Formula & Space group & Case & measured & Theory & Remark & Result \\
\hline
Ir6Sn5B2(11-20) surface & P-62m, hexagonal & - & - & DFT (r2SCAN) & - & surface energy σ 1.21 J m-2 \\
half-Heusler MgNiBi & F-43m, cubic & - & - & DFT (r2SCAN) & - & volume 19.9 A^3/atom \\
α-quartz SiO2 with 1 extra N and 3 extra H (charge state +1, configuration 205320) & - & - & - & PBEsol & - & energy change from the start -0.58 eV \\
YPd2Sn(111) surface & Fm-3m, cubic & - & - & r²SCAN+rVV10 & - & surface energy σ 1.51 J m-2 \\
diamond C(111) surface with 2/3 ML H and 1/3 ML SH & - & - & - & DFT-PBEsol & counted from the hydrogen-terminated face & induced surface stress Δσs -0.978 N/m \\
Tl2Hg3Cl12 & P2/m & - & - & HSE06+D3 & - & volume 28.1 A^3/atom \\
La2PaPO4 & R-3m, rhombohedral & - & - & DFT (r2SCAN) & - & crystal density 7.23 g cm⁻³; energy relative to competing phases 45 meV per atom; atomization energy per atom 7.01 eV/atom \\
BaRhGe & Pnma, orthorhombic & - & - & DFT (r2SCAN) & - & volume 27.4 A^3/atom \\
half-Heusler MgPtSb & F-43m & - & - & DFT (r2SCAN) & - & crystal density 9.09 g cm⁻³; energy relative to competing phases -101 meV per atom; atomization energy per atom 4.10 eV/atom; DOS(EF) 0.40 per eV per atom \\
PdCd(100) surface & P4/mmm, tetragonal & - & - & DFT-PBE & - & vacuum work function 4.03 eV \\
layered perovskite KLaTiO4 & - & - & - & DFT (r2SCAN) & - & magnetic moment 0.00 μ_B/atom \\
AuCu3-type YIn3 & Pm-3m & (100) surface & - & DFT-PBE & - & surface energy σ 0.77 J m-2 \\
orthorhombic perovskite potassium calcium fluoride & - & - & - & DFT (r2SCAN) & - & magnetic moment 0.00 μ_B/atom \\
rock-salt cerium monotelluride & - & - & volume 31.95 Å³/atom (diffraction) & DFT-PBE & - & volume 32.4 A^3/atom \\
Ni2IrZn2 & C2/m, monoclinic & - & - & DFT (r2SCAN) & - & volume 12.3 A^3/atom \\
TlAlSiS4 & P2 & - & - & DFT (r2SCAN) & - & crystal density 3.67 g cm⁻³; energy relative to competing phases 51 meV per atom; atomization energy per atom 4.05 eV/atom \\